First-principles data

CsInS2 (I-4m2)
functional: DFT-HSE06
computed E$_g$ (direct): 2.787 eV

O9 Pb1 Si4 (C2)
functional: DFT (LDA)
remark: doubtful
electron effective mass m*: 1.39 mₑ

O1 Pb1 (Pnma), at 3 GPa
functional: EV93
computed E$_g$ (direct): 1.959 eV
expt.: O1 Pb1 (P4/nmm) at ambient pressure: smallest direct gap 2.84 eV (300 K, optical absorption)

CaPd2As2P2 (Immm)
functional: optB86b-vdW
computed E$_{gap}$: 0.0 eV